marcasite-type RuTe<sub>2</sub> by r²SCAN (remark: without LO-TO splitting) => ω<sub>max</sub>(Γ) 236 cm-1 [experiment: RuTe2 (Pa-3): highest zone-centre phonon = 247 cm⁻¹ (single crystal, 80 K, far-infrared reflectance peak)]
TaW<sub>2</sub>Al<sub>8</sub> in C2/m by r2SCAN, from the Fermi surface => average unscreened plasma frequency 1.97 eV
K2O in P42/mnm by r²SCAN => calculated Kane parameter E<sub>p</sub> for the transition across the lowest direct bandgap 0.00 eV
Rb<sub>3</sub>Zn<sub>3</sub>H<sub>2</sub>F<sub>7</sub> in Pmmm by r2SCAN+rVV10 => crystal density 4.83 g/cm³, formation energy with respect to competing phases 72 meV/atom, crystal binding energy relative to isolated atoms 3.47 eV/atom
KAu(IO<sub>3</sub>)<sub>4</sub> in P1 by r²SCAN => total magnetic moment per atom 0.00 Bohr magnetons per atom
Ba<sub>2</sub>HfO<sub>4</sub> in I4/mmm, carriers: electrons, per-atom: 0.1 by r²SCAN => T<sub>c</sub> at 0.1 e/atom electron doping (r2SCAN) 5.0 K, superconducting T<sub>c</sub> from an anisotropic r2SCAN calculation with 0.1 extra electrons/atom 7.1 K, r2SCAN λ<sub>ep</sub> at 0.1 e⁻/atom doping 0.76, logarithmic average phonon frequency ω<sub>log</sub> at a doping of 0.1 electrons per atom in r2SCAN 11.0 meV
Ti<sub>2</sub>CN in C2/m by r²SCAN => crystal density 5.14 g/cm³, formation energy with respect to competing phases 7 meV/atom, density of states at the Fermi energy 0.32 per eV per atom
MgGeAs2 in I-42d by HSE => calculated smallest direct band-gap energy E<sub>g</sub>,dir 1.50 eV, crystal density 4.14 g/cm³, formation energy with respect to competing phases 7 meV/atom
ZnTiN<sub>2</sub> in I-42d by r²SCAN => calculated bandgap energy 1.99 eV
Ca<sub>2</sub>NbN<sub>3</sub> in Cmc2<sub>1</sub> by r2SCAN+rVV10 => crystal density 4.22 g/cm³, formation energy with respect to competing phases 49 meV/atom, crystal binding energy relative to isolated atoms 5.68 eV/atom
SbSCl in P21/m by HSE => calculated bandgap energy 2.26 eV
CsTl7(TeO3)4 in Pc by r2SCAN+rVV10 => calculated bandgap energy 2.26 eV